Simulation summary

Q: What does MACE-MPA-0 (machine-learned potential) give for Hf2Ta3MoC6 (space group Cm) (remark: without LO-TO splitting)?
A: The highest Γ-point phonon frequency is 732 1/cm.

Task: estimate the PET-OMat-S (machine-learned potential) result for Hf2TiVN4 (space group P4mm) (remark: without LO-TO splitting).
Answer: highest Γ-point phonon frequency 648 1/cm

Task: estimate the LDA result for 2H-tungsten ditelluride (remark: without LO-TO splitting).
Answer: highest Γ-point phonon frequency 245 1/cm

Task: estimate the MACE-MPA-0 (machine-learned potential) result for Sn2PbSi (space group R3m) (remark: without LO-TO splitting).
Answer: highest Γ-point phonon frequency 262 1/cm

Task: estimate the PET-MAD-S 1.6 (machine-learned potential) result for an atomically thin sheet of ordered Mo0.5W0.5Te2 (-0.75% biaxial strain in its plane) (remark: without LO-TO splitting).
Answer: highest Γ-point phonon frequency 273 1/cm

Q: What does PBEsol give for InGaO3 (space group R3c) (+1.5% uniaxial strain along [0001]) (remark: without LO-TO splitting)?
A: The highest Γ-point phonon frequency is 625 1/cm.

Task: estimate the MACE-MPA-0 (machine-learned potential) result for ScInO3 (space group R32) (remark: without LO-TO splitting).
Answer: highest Γ-point phonon frequency 590 1/cm

Q: What does PET-OMat-S (machine-learned potential) give for FeGe2Te2Se (space group P1) (remark: not the ground state; without LO-TO splitting)?
A: The highest Γ-point phonon frequency is 185 1/cm.

Task: estimate the r2SCAN+D3(BJ)-ATM result for ordered ZnS0.75Se0.25 (space group P3m1) (remark: without LO-TO splitting).
Answer: highest Γ-point phonon frequency 343 1/cm

Task: estimate the PBE result for VNbC2 (space group P-6m2) (remark: without LO-TO splitting).
Answer: highest Γ-point phonon frequency 665 1/cm

Q: What does rigid-ion Morse (force field) give for BaCaSn2O6 (space group Pm) (remark: doubtful; without LO-TO splitting)?
A: The highest Γ-point phonon frequency is 798 1/cm.

Q: What does LDA give for cassiterite (tin dioxide) (+1% biaxial strain in the (001) plane) (remark: without LO-TO splitting)?
A: The highest Γ-point phonon frequency is 728 1/cm.
Experimentally, unstrained SnO2 (rutile, P42/mnm) has a highest zone-centre phonon of 776 cm⁻¹ (single crystal, B2g, Raman).

Q: What does PET-OMAD-S (machine-learned potential) give for Pb4SSeTe2 (space group R3m) (remark: without LO-TO splitting)?
A: The highest Γ-point phonon frequency is 225 1/cm.

Task: estimate the PBE result for ordered Mg0.75Zn0.25O (space group Cmmm) (remark: without LO-TO splitting).
Answer: highest Γ-point phonon frequency 546 1/cm

Task: estimate the PBE result for SiZrO4 (space group I-4m2) (remark: without LO-TO splitting).
Answer: highest Γ-point phonon frequency 759 1/cm
Experimentally, SiZrO4 (zircon, tetragonal, I41/amd) has a highest zone-centre phonon of 1008 cm⁻¹ (Raman spectroscopy).

Q: What does PBE+D3(BJ) give for Al2SeS (space group P-6m2) (on the lattice of Ga2SeS) (remark: without LO-TO splitting)?
A: The highest Γ-point phonon frequency is 477 1/cm.